DFT results

Crystal	Space group	System	Method	Remark	Work function Φ [eV]	lab value
CaFeO2Cl	C2/m	(100) surface plane, film thickness 4.7 Å	DFT (PBEsol)	not the ground state	4.9	-
CoSn2	I4/mcm	(100) surface plane, film thickness 6.3 Å	DFT (PBEsol)	-	4.2	-
DyHg	Pm-3m	(110) surface plane, film thickness 7.8 Å	DFT (r2SCAN)	-	3.4	-
Zr2Co3Al	P6_3/mmc	(10-10) surface plane, film thickness 4.4 Å	DFT (r2SCAN)	-	3.5	-
Sr3Au2Sn2	C2/m	(001) surface plane, film thickness 22.7 Å	DFT (PBEsol)	-	3.3	-
orthorhombic SrIrO3	-	(100) surface plane, film thickness 11.2 Å	DFT (LDA)	doubtful: the cells may differ in a second way, such as a distortion that only some of them made, so their differences needn't come from the stated change	5.3	SrIrO3 (orthorhombic perovskite, Pnma): work function 5.3 eV (film, XPS secondary electron cut-off)
ZrPtCuAl	F-43m	(110) surface plane, film thickness 8.9 Å	DFT (r2SCAN)	-	4.0	-
VNiSi	Pnma	(010) surface, 3.5 Å film	hybrid DFT (HSE06)	doubtful	4.6	-
PdNi2Ge2	Pm	(010) surface plane, film thickness 5.5 Å	r2SCAN+rVV10	-	4.9	-
Ta3W2Ru	P4/mmm	(110) surface plane, film thickness 4.5 Å	r2SCAN+SOC	-	4.6	-
Cs2TcBr4I2	I4/mmm	(100) surface plane, film thickness 7.8 Å	DFT (PBEsol)	-	5.3	-
Zr2CoSi	Pmc21	(010) surface, 10.6 Å film	DFT (r2SCAN)	-	3.7	-
RhSn4	I4_1/acd	(001) surface plane, film thickness 5.8 Å	vdW-DF3-opt2	-	4.4	-
BaGaSnH	P3m1	(11-20) surface plane, film thickness 6.8 Å	DFT (PBEsol)	doubtful: the cells may differ in a second way, such as a distortion that only some of them made, so their differences needn't come from the stated change	3.8	-
YTe2	P4/nmm	(100) surface plane, film thickness 19.7 Å	hybrid DFT (HSE06)	-	5.5	-
LaSc2Ga4	Immm	(100) surface plane, film thickness 6.1 Å	hybrid DFT (HSE06)	-	3.4	-
BaCuSi	P2_13	(001) surface plane, film thickness 13.1 Å	DFT (PBEsol)	-	3.0	-
ScRu4Sn6	I-42m	(001) surface plane, film thickness 14.6 Å	hybrid DFT (HSE06)	-	4.7	-
ZrTa2Al4	I4/mmm	(101) surface, 12.6 Å film	r2SCAN+SOC	-	4.6	-
Hf2ZrTaS8	C2/m	sheet, 2 layers	rVV10	-	5.4	-
Au2Al	-	(110) film, about 8 Å thick, with Mg for the outermost Al	HSEsol	doubtful	4.3	-
MnFeB2	Amm2	(010) surface, 4.3 Å film	r2SCAN+rVV10	-	4.5	-
IrSn4	P4/nbm	(100) surface plane, film thickness 12.7 Å	DFT (PBEsol)	-	4.2	-
YSi2	-	(10-11) slab, thickness t ≈ 8 Å	DFT (PBEsol)	-	4.1	-